{"formula": "tetragonal titanium cadmium aluminum arsenide (TiCdAl₂As₄)", "sg": "I4̄, #82", "case": "(123) surface", "xc": "r2SCAN meta-GGA", "remark": "may be polar", "surface energy [J/m2]": 0.90}
{"formula": "BaBeO2", "sg": "R-3c", "case": "interstitial Ne", "xc": "the study of a defect (r²SCAN, against HSE06's band edges)", "defect's formation energy in mid-gap, under the growth that favours it [eV]": 0.70, "interstitial's formation energy in mid-gap, from its element [eV]": 0.70}
{"formula": "tetragonal CsN₃", "sg": "I4/mcm, #140", "xc": "r2SCAN meta-GGA", "density [g/cm³]": 3.32, "energy above competing phases [meV/atom]": -14, "cohesive energy [eV/atom]": 3.95, "lab value": "density = 3.5 g/cm³ (approximate)"}
{"formula": "orthorhombic Mo₄AgB₄Sb", "sg": "C222₁, #20", "xc": "r2SCAN meta-GGA", "magnetic moment [μB/atom]": 0.00}
{"formula": "tetragonal ZrNbCu₂GeSi", "sg": "I4mm, #107", "xc": "r2SCAN meta-GGA", "shear modulus [GPa]": 98, "Young's modulus [GPa]": 245}
{"formula": "orthorhombic chromium titanium oxide (CrTi₂O₅)", "sg": "Cmcm, #63", "xc": "r2SCAN meta-GGA", "volume [Å³/atom]": 11.3, "lab value": "CrTi2O5 (C2/c): volume = 10.37 Å³/atom (diffraction)"}
{"formula": "CoNi4Zn4Ge2", "sg": "Immm", "xc": "DFT-LDA", "density [g/cm³]": 8.88, "energy above competing phases [meV/atom]": 52, "states at Fermi level [per eV per atom]": 0.50}
{"formula": "GaSe", "sg": "P-6m2", "xc": "G0W0 from r²SCAN", "calculated band gap by G0W0 [eV]": 1.90, "lab value": "band gap = 1.98 eV (modulated reflectance at room temperature)"}
{"formula": "orthorhombic niobium oxide (Nb₂O₅)", "sg": "Pmmn, #59", "xc": "G0W0 from r²SCAN", "calculated band gap by G0W0 [eV]": 3.95, "lab value": "Nb2O5 (phase not stated): band gap = 3.4 eV (approximate)"}
{"formula": "orthorhombic intermetallic MgBeGa", "sg": "Pnma, #62", "case": "(201) surface", "xc": "r2SCAN meta-GGA", "surface energy [J/m2]": 1.02}
{"formula": "tetragonal rhodium iridium silicide (RhIr₃Si₂)", "sg": "P4̄m2, #115", "xc": "r2SCAN meta-GGA", "magnetic moment [μB/atom]": 0.00}
{"formula": "MnPt4Ga2", "sg": "Ibam", "xc": "r2SCAN meta-GGA", "largest atomic moment [μB]": 3.92, "magnetisation [T]": 0.00, "size of the spin polarisation at Fermi level [%]": 0.00, "lead of parallel spins over the best other order [meV per magnetic atom]": -70}
{"formula": "monoclinic InBO₃", "sg": "C2/c, #15", "xc": "r2SCAN meta-GGA", "density [g/cm³]": 5.74, "energy above competing phases [meV/atom]": 115, "cohesive energy [eV/atom]": 5.57}
{"formula": "trigonal Zr₉C₆As₄", "sg": "P3̄m1, #164", "xc": "r2SCAN meta-GGA", "lowest plasma frequency of any direction [eV]": 1.44, "highest plasma frequency of any direction [eV]": 3.98, "plasma frequency along a [eV]": 3.98, "plasma frequency along b [eV]": 3.98, "plasma frequency along c [eV]": 1.44, "root-mean-square Fermi velocity [10⁵ m/s]": 4.22}
{"formula": "triclinic KH₂S₃", "sg": "P1̄, #2", "xc": "r²SCAN+rVV10", "magnetic moment [μB/atom]": 0.00}
{"formula": "rhombohedral ordered Sn₀.₅Ge₀.₅Te", "sg": "R3m, #160", "case": "(101̄7) surface", "xc": "r²SCAN+rVV10", "surface energy [J/m2]": 0.35}
{"formula": "monoclinic lithium strontium aluminum nitride (LiSrAlN₂)", "sg": "P2₁/c, #14", "case": "(102) surface", "xc": "r2SCAN meta-GGA", "ionization potential [eV]": 2.71}
{"formula": "pyrochlore Ca₂Ta₂O₇", "xc": "r2SCAN meta-GGA", "formation energy [eV/atom]": -3.32}
{"formula": "rhombohedral rubidium sodium lutetium oxide (Rb₂Na₃Lu₅O₁₀)", "sg": "R3̄m, #166", "xc": "HSE06 hybrid DFT", "calculated band gap [eV]": 5.25}
{"formula": "Hf6C5H", "sg": "C2/m", "xc": "r2SCAN meta-GGA", "magnetic moment [μB/atom]": 0.00}
{"formula": "monoclinic intermetallic LaPd₁₁Ag₂₄", "sg": "Cm, #8", "xc": "r2SCAN meta-GGA", "formation energy [eV/atom]": -0.10}
{"formula": "orthorhombic intermetallic Hf₂TiTa₅Au₂", "sg": "Pmma, #51", "case": "(001) surface", "xc": "r2SCAN meta-GGA", "surface energy [J/m2]": 1.53}
{"formula": "Ti2GaAl5Ge", "sg": "I-4m2", "case": "(001) surface", "xc": "the study of adsorption in HSE06+D4 (starting from r²SCAN's structures)", "adsorption energy of Cl by HSE06+D4 [eV]": -1.07}
{"formula": "tetragonal PbCdZn₄BeIn₈Se₂₀", "sg": "I4̄, #82", "xc": "r²SCAN+rVV10", "volume [Å³/atom]": 26.5}